Computed values

| crystal | symmetry | case | theory | remark | result | experimental value |
|---|---|---|---|---|---|---|
| B20 PtAl | P213 | at 8 GPa | r2SCAN meta-GGA | - | melting point 2059 K | PtAl (P213) at ambient pressure: melting point = 1554 °C |
| Li4Mn3NiO8 | R-3m | - | DFT-LDA | not the ground state | largest spin moment on one atom 2.142 μB | - |
| hexagonal AgAl | P-6m2 | +2.4% uniaxial strain along [0001] | DFT (PBE) | - | volume 17.1 Å³/atom | unstrained AgAl (R-3m): volume = 17.18 Å³/atom (diffraction) |
| hexagonal Mn3Ir2Al3 | P-6m2 | -1% uniaxial strain along [0001] | DFT (PBE) | - | volume 15.1 Å³/atom | - |
| orthorhombic PbO | Pmn21 | - | PBE+D3(BJ) | - | volume 18.9 Å³/atom | PbO (P4/nmm): volume = 19.83 Å³/atom (295 K, diffraction) |
| CaAgScN2 | R3m | - | DFT (PBEsol) | - | volume 14.6 Å³/atom | - |
| hexagonal BN | - | +1.6% uniaxial strain along [1-100] | rev-vdW-DF2 | without LO-TO splitting | top optical phonon 1323 cm-1 | unstrained BN (hexagonal layered (h-BN), P63/mmc): highest zone-centre phonon = 1365 cm⁻¹ (powder, Raman spectroscopy) |
| trigonal ordered ZnSe0.5S0.5 | P3m1 | +2% uniaxial strain along [11-20] | r2SCAN+D3(BJ)-ATM | - | theoretical smallest direct gap 2.031 eV | - |
| orthorhombic ordered Sn0.5Si0.5O2 | Cmmm | -2% biaxial strain in the (001) plane | DFT (PBE) | - | lowest optical phonon at the zone centre (negative if imaginary) 130.6 cm⁻¹; mean electronic relative permittivity 4.120 | - |
| trigonal CaMgTe2 | P3m1 | +1.2% biaxial strain in the (0001) plane | DFT (PBEsol) | - | lattice constant a 4.796 Å; lattice constant c 7.717 Å; density 3.452 g/cm³; mean distance to the nearest neighbour 2.852 Å; shortest distance from Mg to its first shell of neighbours 2.778 Å; longest distance from Mg to its first shell of neighbours 2.875 Å | - |
| SnSi4C3Ge2 | R3m | - | GFN1-xTB (tight binding) | - | density of states within about 0.2 eV of the Fermi level 0.162 states/eV per atom | - |
| HfZrO4 | R-3m | - | r2SCAN meta-GGA | - | mean electron mass 0.97 m_e | - |
| cuprite (Cu2O) | - | +2.4% biaxial strain in the (111) plane, other dimensions held | SevenNet-0+D3(BJ) (machine-learned potential) | - | energy relative to the unstrained cell 9.871 meV/atom; mean in-plane stress, positive in tension 4.940 GPa | - |
| orthorhombic TiTa | Cmmm | -1.5% uniaxial strain along [100] | EAM (force field) | - | volume 17.8 Å³/atom | - |
| CoCl2 | - | ultrathin sheet, +0.5% uniaxial strain in its plane, at right angles to a shortest lattice vector | r2SCAN meta-GGA | - | net moment 1.00 μB/atom | - |
| orthorhombic In3AlAs3Sb | Pmm2 | - | DFT (PBEsol) | - | lattice constant a 4.326 Å; lattice constant b 8.608 Å; lattice constant c 6.098 Å; density 5.250 g/cm³; mean distance to the nearest neighbour 2.574 Å | - |
| trigonal LuYO3 | P3m1 | +2% biaxial strain in the (0001) plane | DFT (PBEsol) | - | volume 12.9 Å³/atom | - |
| tetragonal La2FeScO6 | P4/mmm | - | MS2 | - | density of states within about 0.2 eV of the Fermi level 0.288 states/eV per atom; spin polarisation near the Fermi level -99.94 % | - |
| cubic SrZrO3 | Pm-3m | - | DFT (PBEsol) | - | shear modulus (Hill average) 95.71 GPa; Young's modulus (Hill average) 240.6 GPa; elastic constant C11 343.4 GPa; elastic constant C12 75.44 GPa; elastic constant C44 76.22 GPa | SrZrO3 (perovskite, Pnma): Young's modulus = 170 GPa |
| rhombohedral Cs2Fe3ZrF12 | R-3m | - | PET-OMat-S (machine-learned potential) | - | volume 18.5 Å³/atom | - |
| orthorhombic ZrPtSi2 | Pmc21 | - | DFT (PBE) | - | energy of formation -0.58 eV/atom | - |
| hexagonal BaBr2 | P-62m | on the lattice of BaCl2 | DFT (PBEsol) | - | shear modulus (Hill average) 21.04 GPa; Young's modulus (Hill average) 56.64 GPa; elastic constant C11 90.07 GPa; elastic constant C12 49.23 GPa; elastic constant C13 50.62 GPa | - |
| orthorhombic NbBi2O6 | Pbca | at 5 GPa | r2SCAN+D3(BJ)-ATM+SOC | - | density of states within about 0.4 eV of the Fermi level 0.378 states/eV per atom | - |
| orthorhombic perovskite BaTiO3 | - | +3% uniaxial strain along [010], other dimensions held | DFT (PBE) | - | theoretical band gap 2.47 eV | unstrained BaTiO3 (P4mm): band gap = 3.3 eV |
| orthorhombic TaNb5N6 | Imm2 | -1% uniaxial strain along [001] | DFT (PBEsol) | - | volume 10.6 Å³/atom | - |
| tetragonal Ba2HfMnO6 | P4/mmm | - | PET-OMat-S (machine-learned potential) | not the ground state | bulk modulus 137 GPa | - |
| FeSi-type RuSi | P213 | - | DFT (PBEsol) | - | lattice constant a 4.696 Å; density 8.286 g/cm³; mean distance to the nearest neighbour 2.386 Å; shortest distance from Ru to another atom 2.386 Å | a = 4.703 Å (FeSi type), density = 8.25 g/cm³ (FeSi type) |
| trigonal ordered ReS1.5Se0.5 | P3m1 | - | rVV10 | - | density of states at the Fermi level 0.848 states/eV per atom; spin polarisation near the Fermi level 26.65 %; largest spin moment on one atom 0.241 μB | - |
| orthorhombic ordered Ta0.5Nb0.5N | Pmm2 | - | DFT (PBEsol) | - | lattice constant a 2.863 Å; lattice constant b 2.930 Å; lattice constant c 5.072 Å; density 11.78 g/cm³; mean distance to the nearest neighbour 2.207 Å; shortest distance from N to its first shell of neighbours 2.198 Å | - |
| orthorhombic Hf3V2N5 | Immm | - | LAK | doubtful: it includes the strain energy of another functional's geometry | energy of formation -1.64 eV/atom | - |
| Fe3Co | R-3m | +1% uniaxial strain along [11-20], other dimensions held | DFT (PBE) | - | mean Fermi velocity 2.486 10⁵ m/s; largest spin moment on one atom 1.779 μB; uniaxial stress, positive in tension 2.858 GPa | - |
| trigonal ordered InSe0.75S0.25 | P3m1 | - | PBE+D3(BJ) | - | hole mass (harmonic mean over directions) 0.159 m_e; shear modulus (Hill average) 15.13 GPa; Young's modulus (Hill average) 38.62 GPa; elastic constant C11 66.41 GPa; elastic constant C12 22.21 GPa | - |